First-principles data

crystal & space group & system & method & result & measured \\
\hline
ZrSe3 & P21/m, No. 11 & neutral V_Se, Se-rich & HSE06+D3 & formation energy E_f 0.91 eV & - \\
Ba3Ga3N5 & C2/c, No. 15 & - & r²SCAN+rVV10 & magnetic moment per atom 0.00 Bohr magnetons per atom & - \\
ScPt2Si & Cmcm, No. 63 & - & r²SCAN+rVV10 & magnetic moment per atom 0.00 Bohr magnetons per atom & - \\
CaGeN & P4/nmm & - & r2SCAN & heat of formation -0.78 eV/atom & - \\
Mg2HgZnS4 & I-42m, No. 121 & - & r²SCANh & calculated minimum direct energy gap 2.81 eV; calculated Eg (with SOC) 2.79 eV; ρ 4.08 g/cm³; E_hull (compound itself excluded from the hull) 28 meV/atom & - \\
Ca2MgMoO6 & P21/c, No. 14 & - & r2SCAN & ρ 4.28 g/cm³; E_hull (compound itself excluded from the hull) 0 meV/atom; cohesive energy of the solid 5.75 eV/atom & - \\
Zr2RuGa3 & P63/mmc & (10-10) surface & r²SCAN+rVV10 & work function Φ 3.70 eV & - \\
Tl2TiGe3O9 & P63/m, No. 176 & - & HSE06 & volume per atom 14.8 Å³/atom & volume 14.48 Å³/atom (diffraction) \\
Li4Ba3Sn8 & C2/m, No. 12 & - & r²SCAN+rVV10 & bulk modulus B0 35 GPa & - \\
ScMg2Pt & Cmcm & (041) surface & r2SCAN & work function Φ 3.33 eV & - \\
Zn3N2 & Ia-3 & neutral Zn vacancy, Zn-rich & r2SCAN & formation energy E_f 2.27 eV & - \\
Ba6Mn5O16 & Cmce, No. 64 & - & HSE06 & calculated band gap 3.72 eV & - \\
chalcopyrite CdSnP2(114) & I-42d, No. 122 & - & r²SCAN+rVV10 & γ_surf 0.93 J/m² & - \\
ordered BeTe0.5Se0.5(110) & I-42d, No. 122 & - & HSE06, as a correction to r²SCAN+rVV10 & HSE06 ionisation potential (IP) 5.98 eV; HSE06 electron affinity 3.04 eV & - \\
NbW4Si10 & I4/mmm & - & r2SCAN & bulk modulus B0 223 GPa & - \\
Ta2Ni3(112) & P4/nmm, No. 129 & no spin & r2SCAN & work function Φ 4.07 eV & - \\
LiY3Zn2 & P-3m1 & (11-20) surface & r2SCAN & γ_surf 1.06 J/m² & - \\
PbZr3O7 & P21/m, No. 11 & - & r2SCAN & energy of the self-trapped hole level above the valence band maximum 1.73 eV; self-trapped hole (STH) binding energy 0.645 eV & - \\
ordered Hf0.5Zr0.5O2 & P-1, No. 2 & - & r2SCAN & ρ 7.93 g/cm³; E_hull (compound itself excluded from the hull) 1 meV/atom; cohesive energy of the solid 7.68 eV/atom & - \\
HfSb & Cmcm, No. 63 & - & r2SCAN & volume per atom 22.9 Å³/atom & - \\
RhAuBe2 & Fm-3m, No. 225 & - & r2SCAN & magnetic moment per atom 0.00 Bohr magnetons per atom & - \\
cubic perovskite KPaO3 & - & - & DD-r²SCANH with spin-orbit coupling & bandgap difference (lowest direct − fundamental, DD-r2SCANH) 0.53 eV & - \\
Zr2SiAs3 & P-4m2, No. 115 & - & r2SCAN & volume per atom 18.6 Å³/atom & - \\
YAlO3 & P63cm, No. 185 & - & r2SCAN & bulk modulus B0 181 GPa & YAlO3 (GdFeO3-type perovskite, Pnma): bulk modulus 192 GPa (isothermal, from high-pressure compression) \\